DFT results

[r2SCAN+rVV10] TiNb2MoO10 (P21/m), (001) surface (remark: about 0.7 eV more on a face of like energy): semilocal ionisation energy = 7.84 eV, semilocal electron affinity = 5.66 eV
[r2SCAN+rVV10] ZrS₂ (P6₃/mmc): formation energy = -1.59 eV per atom [observed: ZrS2 (P-3m1): formation enthalpy -576.9 kJ/mol (at 298 K)]
[DFT (r2SCAN)] Ba₅Nb₁₆O₂₅ (I4/mmm): shear modulus = 105 GPa, Young's modulus = 265 GPa
[a learned potential, on a structure that the potential relaxed and DFT didn't] La₂Tl (I4/mcm): volume by a learned potential, on a structure that it relaxed and DFT didn't = 34.15 Å³ per atom, formation energy by a learned potential, on a structure that it relaxed and DFT didn't = -0.336 eV per atom, energy above rivals by a learned potential, on a structure that it relaxed and DFT didn't = 77 meV per atom
[hybrid DFT (HSE06)] Mg₃Ga₃N₅ (P2/m): formation energy = -0.62 eV per atom
[DFT (r2SCAN)] V4AuC3 (P63/mmc): formation energy = -0.51 eV per atom
[DFT (r2SCAN)] ordered Zr₀.₅Ti₀.₅N (Fd3̄m): mean surface energy of the equilibrium shape = 1.46 J/m², flatness of the equilibrium shape = 1, elongation of the equilibrium shape = 1, formation energy of a 5 nm particle = -1.741 eV per atom
[DFT (r2SCAN)] Sc₃HfC₂ (P3m1): bulk modulus = 99 GPa
[DFT (r2SCAN)] V4Mo3Tc (R-3m), (01-18) surface: work function = 4.63 eV
[DFT (r2SCAN)] Ta₄₉Ni₁₁Si₁₂ (P422), neutral Ta vacancy (VTa), Ta-rich: formation energy = 0.66 eV
[DFT (r2SCAN)] L12 MnPt₃ (Pm3̄m): net magnetic moment = 1.14 μB per atom [observed: saturation moment per atom 1.01 μB (Cu3Au type, 0 K, ordered state)]
[r2SCANh] ZnBe2Te3 (Cc): volume = 24.4 Å³ per atom
[a search for hops corrected in HSE06 (with a learned potential, which alone relaxed some or all structures)] WSiO₅ (P4/n), ion: Cu, by: interstitial, directions: 1: migration barrier for interstitial Cu along the easiest path, by HSE06 = 0.37 eV
[DFT (r2SCAN)] Ag12Cu4SbBr15 (Fmm2): volume = 28.4 Å³ per atom
[r2SCAN+rVV10] ordered Mg₁.₅Cd₀.₅RhCuSb₂(101̄) slab (Pm): surface energy = 0.89 J/m²
[r2SCAN+rVV10] ScTe₄ (P4/mcc) (remark: with most of the surface rearranged): elongation of the equilibrium shape = 1.36, flatness of the equilibrium shape = 1, mean surface energy of the equilibrium shape = 0.34 J/m², formation energy of a 5 nm particle = -0.568 eV per atom, sphericity of the equilibrium shape = 0.93